Computed values

MgPbO2 (P4/nmm)
functional: r2SCAN+rVV10
me*: 0.44 mₑ

LuAlN₂ (#141)
functional: DFT-PBE
remark: doubtful
me*: 0.32 mₑ

ordered In₀.₅Al₀.₅GaO₃ (#8)
functional: DFT (LDA)
me*: 0.25 mₑ

YInN₂ (#166)
functional: DFT (LDA)
me*: 0.20 mₑ

ordered LiTa₀.₅Nb₀.₅O₃ (#148), pressure: 2 GPa
functional: DFT-PBEsol
me*: 0.61 mₑ

Al₃B₅N₈ (#25)
functional: DFT (LDA)
me*: 0.66 mₑ

ordered Cs₀.₅Na₁.₅S (#12)
functional: DFT-PBEsol
me*: 0.30 mₑ

K₂LiInCl₆ (#123)
functional: DFT-PBEsol
me*: 0.59 mₑ

CdMg4O5 (I-4m2), -2.4% biaxial strain in the (001) plane, other dimensions held
functional: DFT-PBEsol
me*: 0.36 mₑ

γ-trigermanium tetranitride
functional: DFT-PBE
me*: 0.40 mₑ

GaAlO₃ (#8), uniaxially strained by +2% along [010], zero transverse strain
functional: DFT-PBE
me*: 0.30 mₑ

Al2GaBAs4 (P-42m)
functional: DFT-PBEsol
me*: 0.22 mₑ

ordered Sn₀.₅Si₀.₅O₂ (#65)
functional: DFT-PBEsol
me*: 0.24 mₑ

ordered SnS₀.₅Se₀.₅ (#38)
functional: rVV10
me*: 0.22 mₑ

La₂ZnTiO₆ (lanthanum zinc titanate) (#225)
functional: rVV10+U
me*: 0.64 mₑ

ordered Mg₀.₅Zn₀.₅O (#160)
functional: DFT-PBEsol
me*: 0.24 mₑ

ScBN2 (R3m), on the lattice of InBN2
functional: DFT-PBE
me*: 1.54 mₑ

ordered Ba₀.₅Ca₀.₅HfO₃ (#123)
functional: MS2
me*: 0.47 mₑ

Sr2ZrSnO6 (P4/m), +2% biaxial strain in the (001) plane, other dimensions held
functional: AM05
me*: 0.43 mₑ

cubic plumbous fluoride
functional: vdW-DF
me*: 0.64 mₑ

ordered AlSe₀.₅S₀.₅, two-dimensional (2D) nanosheet, biaxial strain ε∥ = +3%
functional: revPBE
me*: 0.47 mₑ

ZnSnF₆ (zinc hexafluorostannate) (#6), (100) plane strained biaxially by +2%
functional: r2SCAN+D3(BJ)-ATM
me*: 0.50 mₑ

cuprite red copper oxide, (001) plane strained biaxially by +2.4%
functional: DFT-PBEsol
me*: 0.93 mₑ
experimental value: unstrained Cu2O (cuprite, Pn-3m): electron mass = 1 m_e (single crystal, 1.2 K, magneto-absorption up to 32 T with exciton level fit)

ScPb₂SbO₆ (#123), (100) plane strained biaxially by +2.4%
functional: DFT-r2SCAN
me*: 0.31 mₑ